Computed values

AuBaSi (No. 194) | r²SCAN+rVV10 | atomic volume: 26.8 A^3/atom
Pb2TeSe (R-3m) | DFT-HSE06 | computed smallest direct gap: 0.94 eV; vs experiment: PbSe0.5Te0.5 (alloy, Fm-3m): band gap = 0.3 eV (300 K, optical gap)
AlO3Sc (No. 161) | DFT-PBEsol | ε∞: 4.23 | wavenumber of the lowest optical phonon at the Γ point: 236 cm⁻¹ | frequency of the highest optical mode at the Γ point (LO–TO splitting included): 781 cm⁻¹ | average frequency of the IR-active modes: 347 cm⁻¹
DyIr3B2 (P6/mmm) | DFT-r2SCAN | atomic volume: 13.3 A^3/atom